Calculated properties

Compound, Symmetry, System, Functional, Volume [Å³/atom], experimental value
MgMnPd2, R-3m, -, HSE12s, 15.9, -
C₄N₅S₃, P-1, -1% [010] uniaxial strain, r2SCAN+D4, 13.5, "unstrained C4N5S3 (P-1): volume 13.91 Å³/atom (293 K, diffraction)"
Ni₂Ru₃Mo, Amm2, -2% [100] uniaxial strain, r2SCAN meta-GGA, 12.8, -
C₂₀H₁₀N₄S₂, P-1, at 2 GPa, rVV10, 10.0, -
Li₄OBr₂, I4/mmm, -1% isotropic strain within the (110) plane, r2SCAN meta-GGA, 14.7, -
ordered KZr₀.₅Ti₀.₅O₃, Cm, -0.8% [100] uniaxial strain, DFT (PBEsol), 13.2, -
GaAl₂In₃N₅Sb, Cm, -, PET-OMat-S (machine-learned potential), 16.6, -
AlGaCuPt, F-43m, -, SCAN, 13.5, -